crystal  symmetry  system  theory  remark  result  measured
trigonal Te  -  (0001) biaxial strain, ε = -2%  PBE+D4  without LO-TO splitting  highest-frequency Γ mode without LO–TO splitting 134 cm-1  unstrained Te (trigonal, P3121): highest zone-centre phonon 140 cm⁻¹ (300 K, Raman scattering)
NbPtRu₅Ta  Pmm2  -  PBE  -  DOS within ~0.2 eV of E_F 0.964 states/eV per atom  -
beta-SrSi2  I41/amd  -1.5% biaxial strain in the (110) plane  PBEsol  -  DOS within ~0.2 eV of E_F 0.302 states/eV per atom  -
Ge₁₁Si  P3m1  -  PET-MAD-S 1.6 (machine-learned potential)  without LO-TO splitting  highest-frequency Γ mode without LO–TO splitting 384 cm-1  -
SSeTeZn₃  P3m1  -  Stillinger-Weber (force field)  -  atomic volume 23.9 Å³/atom  -
CuPt-ordered GaInSb₂  R3m  (0001) biaxial strain, ε = -1.6%  PBE+D3(BJ)  -  atomic volume 31.6 Å³/atom  -
CoFeNiPd  Pmmm  -3% uniaxial strain parallel to [100]  PBEsol  -  atomic volume 11.7 Å³/atom  -
face-centered cubic Au  -  -  PBEsol  -  compression modulus 175 GPa  bulk modulus 165 GPa (typical value)